Calculated properties

Calculations on intermetallic LiMgRh₃Cd (No. 174) with PBE yield a mean atomic volume of 15.2 A^3/atom.
With r2SCAN, we obtain for LaGaWO₆ (lanthanum gallium tungsten oxide) (No. 149) a mean atomic volume of 13.2 A^3/atom.
With r²SCAN+rVV10, we obtain for ZrP (zirconium monophosphide) (No. 225) a mean atomic volume of 18.4 A^3/atom. In the lab, it shows a volume of 18.30 Å³/atom (diffraction).
With r2SCAN, we obtain for o-CsCu₅S₃ a mean atomic volume of 18.7 A^3/atom. As measured, it has a volume of 18.95 Å³/atom (300 K, diffraction).